Simulation summary

[r2SCAN+rVV10] monoclinic ZnHSe (C2/m): electron mass within layers = 0.16 m_e, electron density of states mass = 0.70 m_e, effective density of conduction states at 300 K = 1.5e+19 per cm³, distance to the next conduction band = 0.44 eV, hole mass = 0.96 m_e, hole mass within layers = 0.64 m_e
[DFT-r2SCAN] HfVAl2 (P4/mmm): net magnetic moment = 0.0 μB/atom
[DFT-r2SCAN] tetragonal La2AuZn4Ga3 (P-4m2): shear modulus = 42.2 GPa, Young's modulus = 108 GPa, Poisson ratio = 0.28, density = 7.94 g/cm³, hydrostatic bulk modulus = 83.4 GPa, universal anisotropy index = 0.35
[r2SCAN+U shifted to the HSE06 gap] triclinic Ti2VO3(PO4) (P1): refractive index at 589 nm (at 27° from c) = 2.17, refractive index at 589 nm (at 19° from b) = 2.32, refractive index at 589 nm (at 40° from a) = 3.03
[DFT-r2SCAN] tetragonal NdRuGe (P4/nmm): states at the Fermi level = 0.79 per eV per atom
[DFT-r2SCAN] hexagonal SrSO4 (P6_422): volume = 17 Å³/atom; vs expt.: SrSO4 (Pnma): volume 12.78 Å³/atom (diffraction)
[DFT-r2SCAN] tetragonal V3P2 (P4/m): volume = 13 Å³/atom
[r2SCAN+rVV10 shifted to the HSE06 gap] monoclinic K3Bi2ScS6 (C2/m): refractive index at long wavelengths = 2.61, electronic permittivity = 6.80, refractive index at 589 nm = 2.87, birefringence at long wavelengths = 0.294, birefringence at 589 nm = 0.440, onset of direct absorption at 1 per μm = 3.13 eV
[DFT-r2SCAN] hexagonal LaAuSn (P6_3/mmc): electrons per atom (filled shells, La 5d) = 2.0, band centre from the Fermi level (filled shells, La 5d) = -2.67 eV, electrons per atom (filled shells, La 4f) = 0.2, band centre from the Fermi level (filled shells, La 4f) = -1.83 eV, electrons per atom (filled shells, Au 5d) = 9.6, band centre from the Fermi level (filled shells, Au 5d) = -5.15 eV
[DFT-r2SCAN] TaN (P-62m): permittivity at 633 nm (ε1) = 8.5, permittivity at 633 nm (ε2) = 13
[DFT-r2SCAN] monoclinic NaCoTiSe3 (P2_1/m): Curie Weiss temperature = -284 K
[r2SCAN+rVV10] 1T-CrS2: mean Bader charge (Cr) = 1.38 e, mean Bader charge (S) = -0.69 e